Formula & Space group & System & Method & Remark & Result & observed \\
\hline
MgZn$_2$S$_3$ & P31m & point defect P$_{S}$ (next to 4 Zn), 1 in 18 & DSH & doubtful: the k-mesh, or the interpolation on it, may be too coarse & calculated largest E$_g$ near the Fermi energy 2.703 eV & - \\
MgCd4Te5 & R3m & As substituting for Te (site 5 of 5), 1 in 20 & HSE & - & calculated largest E$_g$ near the Fermi energy 1.585 eV; calculated E$_{LUMO}$ − E$_{HOMO}$ 0.000 eV & - \\
PdSnSe$_4$ & - & neutral point defect V$_{Sn}$ in a sheet, 36-atom cell & GGA-PBEsol & - & calculated largest E$_g$ near the Fermi energy 0.308 eV; calculated E$_{LUMO}$ − E$_{HOMO}$ 0.308 eV & - \\
PtPbBi$_6$I$_{12}$ & R$\bar{3}$ & point defect Br$_{I}$ (3-fold site), 1 in 24 & LDA & - & calculated largest E$_g$ near the Fermi energy 1.066 eV; calculated E$_{LUMO}$ − E$_{HOMO}$ 1.066 eV & - \\
wolframite-type MgMoO$_4$ & - & - & HLE17 & - & calculated largest E$_g$ near the Fermi energy 2.495 eV; calculated E$_{LUMO}$ − E$_{HOMO}$ 2.495 eV & MgMoO4 (C2/m): optical gap = 4.97 eV (the energy at which the edge's Urbach tails converge, from 100 to 500 K, by optical absorption, on a single crystal) \\
Cs$_2$Tl$_3$Br$_5$ & C2/m & - & GGA-PBEsol & - & calculated largest E$_g$ near the Fermi energy 2.744 eV; calculated E$_{LUMO}$ − E$_{HOMO}$ 2.744 eV & - \\
Sr$_2$Cu$_2$SSeF$_2$ & P4mm & - & r2SCANh & - & calculated largest E$_g$ near the Fermi energy 2.636 eV; calculated E$_{LUMO}$ − E$_{HOMO}$ 2.636 eV & - \\
Ga3AlP2As2 & Cmm2 & Te substituting for P, 1 in 8 & HSE & - & calculated largest E$_g$ near the Fermi energy 1.899 eV; calculated E$_{LUMO}$ − E$_{HOMO}$ 0.000 eV & - \\
Al6As5Sb & P-4m2 & - & GGA-PBEsol & - & calculated largest E$_g$ near the Fermi energy 1.004 eV; calculated E$_{LUMO}$ − E$_{HOMO}$ 1.004 eV & - \\
Ag$_2$CdGeS$_4$ & Pmn2$_1$ & point defect Hg$_{Cd}$, 1 in 4 & HSE & - & calculated largest E$_g$ near the Fermi energy 1.648 eV; calculated E$_{LUMO}$ − E$_{HOMO}$ 1.648 eV & undoped Ag2CdGeS4 (orthorhombic): band gap = 2.32 eV \\
CsTe4 & P21/c & I substituting for Te (site 3 of 4), 1 in 32 & GGA-PBEsol & - & calculated largest E$_g$ near the Fermi energy 0.245 eV; calculated E$_{LUMO}$ − E$_{HOMO}$ 0.000 eV & - \\
ScCd3InO6 & R3m & - & HSEsol & - & calculated largest E$_g$ near the Fermi energy 1.629 eV; calculated E$_{LUMO}$ − E$_{HOMO}$ 1.629 eV & - \\
WCl$_4$ & C2/m & - & rVV10 & - & calculated largest E$_g$ near the Fermi energy 0.840 eV; calculated E$_{LUMO}$ − E$_{HOMO}$ 0.104 eV & - \\
Be$_4$CoAl & F$\bar{4}$3m & point defect Pd$_{Co}$, 1 in 8 & HSE & - & calculated largest E$_g$ near the Fermi energy 0.393 eV; calculated E$_{LUMO}$ − E$_{HOMO}$ 0.000 eV & - \\
SrHOI & P63mc & neutral I interstitial, 32-atom cell & HSE & - & calculated largest E$_g$ near the Fermi energy 3.257 eV; calculated E$_{LUMO}$ − E$_{HOMO}$ 1.241 eV; net spin magnetisation per cell 1 μB; maximum local spin moment 0.367 μB & - \\
pseudobrookite-type MgTi$_2$O$_5$ & - & point defect Pt$_{Ti}$, 1 in 12 & HSE & - & calculated largest E$_g$ near the Fermi energy 3.772 eV; calculated E$_{LUMO}$ − E$_{HOMO}$ 3.772 eV & undoped MgTi2O5 (Cmcm): band gap = 3.6 eV (298 K) \\
YCuTe$_2$ & P2/m & - & DD-r2SCANH & - & calculated largest E$_g$ near the Fermi energy 0.961 eV; calculated E$_{LUMO}$ − E$_{HOMO}$ 0.961 eV & YCuTe2 (low-temperature trigonal, P-3m1): band gap = 0.6 eV (ceramic) \\
Zr$_3$GeO$_8$ & I$\bar{4}$2m & point defect Te$_{Ge}$, 1 in 4 & HSE12 & - & calculated largest E$_g$ near the Fermi energy 3.934 eV; calculated E$_{LUMO}$ − E$_{HOMO}$ 3.934 eV & - \\
CaMg$_5$Se$_6$ & C2/m & neutral point defect V$_{Mg}$ (site 3 of 3), 36-atom cell & GGA-PBEsol & doubtful: the moment doesn't fit the electron count, so bands are partly filled on this k-mesh & calculated largest E$_g$ near the Fermi energy 2.244 eV; calculated E$_{LUMO}$ − E$_{HOMO}$ 0.000 eV & - \\
ReI$_3$ & P2$_1$/m & point defect S$_{I}$ (site 3 of 6), 1 in 18 & rVV10 & - & calculated largest E$_g$ near the Fermi energy 0.431 eV; calculated E$_{LUMO}$ − E$_{HOMO}$ 0.000 eV & - \\
AgAs$_2$CuSr$_2$ & P-6m2 & - & HSE & - & calculated largest E$_g$ near the Fermi energy 0.607 eV; calculated E$_{LUMO}$ − E$_{HOMO}$ 0.607 eV & - \\
Y$_3$VO$_7$ & C222$_1$ & - & r²SCAN & - & calculated largest E$_g$ near the Fermi energy 1.842 eV; calculated E$_{LUMO}$ − E$_{HOMO}$ 1.842 eV & - \\
BaHfS3 & R-3c & - & EV93 & - & calculated largest E$_g$ near the Fermi energy 1.522 eV; calculated E$_{LUMO}$ − E$_{HOMO}$ 1.522 eV & - \\
F$_6$RhY & R-3 & - & HSE & doubtful: it relaxed to a cell whose proportions differ from the given one's by over 8% & calculated largest E$_g$ near the Fermi energy 4.434 eV; calculated E$_{LUMO}$ − E$_{HOMO}$ 4.434 eV & - \\